Computed values

Compound	Space group	Method	Bulk modulus [GPa]	experiment
hexagonal gallium(III) sulfide	P6<sub>1</sub>, hexagonal	r2SCAN	38	Ga2S3 (Cc): bulk modulus 49 GPa (powder, high-pressure X-ray diffraction data of Lai et al.)
orthorhombic CuAsTeSe	Pnma, orthorhombic	r2SCAN+rVV10	40	-
monoclinic Li<sub>2</sub>TiWN<sub>4</sub>	Pc, monoclinic	r2SCAN	78	-
Sc4Mo5C9	P63/mmc	r2SCAN	264	-
Nb2TcSe	P4/nmm	r2SCAN	74	-
trigonal Sc<sub>2</sub>In<sub>3</sub>Al<sub>3</sub>S<sub>12</sub>	P312, trigonal	r2SCAN	16	-
orthorhombic Li<sub>2</sub>Fe<sub>4</sub>B<sub>5</sub>	Fmmm, orthorhombic	PBEsol	187	-
AgScTe2	P3m1	r2SCAN+rVV10	54	-